{"compound": "double perovskite Ba2ZnMoO6 (110)", "system": "8.7 Å film", "method": "DFT-r2SCAN", "ionization potential [eV]": 5.7}
{"compound": "CdI2-type hafnium disulfide", "system": "2D slab, 2 layers", "method": "PBE+D3(BJ)", "ionization potential [eV]": 6.3}
{"compound": "GaAl4P3As2 (100)", "space_group": "No. 44", "system": "7.9 Å film", "method": "DFT-PBE", "ionization potential [eV]": 5.5}
{"compound": "ordered Sn0.2Ge0.8 (100)", "space_group": "No. 12", "system": "18.2 Å film, hydrogen-capped", "method": "DFT-r2SCAN", "ionization potential [eV]": 4.5}
{"compound": "BiI3 (bismuth triiodide)", "system": "2D slab", "method": "DFT-PBE", "ionization potential [eV]": 6.6}
{"compound": "SnO2", "space_group": "P3221", "system": "(0001) surface, 10.4 Å film", "expt.": "SnO2 (rutile, P42/mnm): ionisation energy = 8.5 eV", "method": "PBEsol+D3", "ionization potential [eV]": 7.3}
{"compound": "Janus SnSSe", "space_group": "No. 156", "system": "2D slab, 1 layer", "method": "DFT-r2SCAN", "remark": "doubtful", "ionization potential [eV]": 6.6}
{"compound": "Ga2AlAs3 (gallium aluminum arsenide)", "space_group": "No. 44", "system": "(100) face, 10.1 Å film", "method": "DFT-PBEsol", "ionization potential [eV]": 5.1}
{"compound": "cubic zinc selenide (110)", "system": "8.0 Å film", "expt.": "ionisation energy = 6.82 eV ((110) face, photothreshold)", "method": "HSE06@PBE", "ionization potential [eV]": 6.4}
{"compound": "InI (indium(I) iodide)", "space_group": "No. 63", "system": "(100) face, 7.1 Å film", "method": "DFT (LDA)", "ionization potential [eV]": 5.5}
{"compound": "AlNbAs2Br2", "space_group": "No. 6", "system": "2D slab, 2 layers", "method": "PBE+D3(BJ)", "remark": "doubtful", "ionization potential [eV]": 5.3}
{"compound": "CdHgZnS3 (cadmium mercury zinc sulfide)", "space_group": "No. 156", "system": "(11-20) face, 8.2 Å film", "method": "DFT-PBE", "ionization potential [eV]": 5.9}
{"compound": "GaAl2As3 (gallium aluminum arsenide)", "space_group": "No. 44", "system": "(010) face, 12.1 Å film", "method": "DFT-PBE", "ionization potential [eV]": 5.2}
{"compound": "zinc-blende gallium phosphide (110)", "system": "11.6 Å film", "expt.": "ionisation energy = 5.95 eV ((110) face)", "method": "DFT-PBEsol", "ionization potential [eV]": 5.3}
{"compound": "3R-MoS2", "space_group": "R3m", "system": "sheet, 2 layers", "expt.": "MoS2 (2H monolayer, P63/mmc): ionisation energy = 6.02 eV (monolayer, UPS)", "method": "HSE06@PBE", "remark": "doubtful", "ionization potential [eV]": 5.5}
{"compound": "Mg3Se2S (010)", "space_group": "No. 36", "system": "7.2 Å film", "method": "DFT-PBEsol", "ionization potential [eV]": 6.3}